DFT results

[r²SCAN+D3(BJ)] Ti3Te2Se (space group #12): volume = 21 Å³ per atom
[PET-OMat-S (machine-learned potential)] Co3Se4 (space group C2/m): volume = 16 Å³ per atom [observed: volume = 16.29 Å³/atom (diffraction)]
[HSE06] Cd2HgSe2Te (space group #44): volume = 31 Å³ per atom
[r²SCAN+rVV10] HfZrFe2Cu (space group Cc): volume = 15 Å³ per atom
[r²SCAN] Co8Ga (space group #139): volume = 11 Å³ per atom
[PBEsol] TiSiC2 (space group #160): volume = 12 Å³ per atom
[r²SCAN] CuAsSe2 (space group Pna21): volume = 24 Å³ per atom
[PBEsol] Hf4MoIr3 (space group #69): volume = 17 Å³ per atom
[MACE-MPA-0 (machine-learned potential)] BaSr2Zn3O6 (space group C2): volume = 16 Å³ per atom
[PET-OMat-S (machine-learned potential)] rock-salt gadolinium phosphide: volume = 24 Å³ per atom
[MACE-MPA-0 (machine-learned potential)] CaPbTe2 (space group P4/mmm): volume = 34 Å³ per atom
[MACE-MPA-0 (machine-learned potential)] Cd2HgO3 (space group #166): volume = 16 Å³ per atom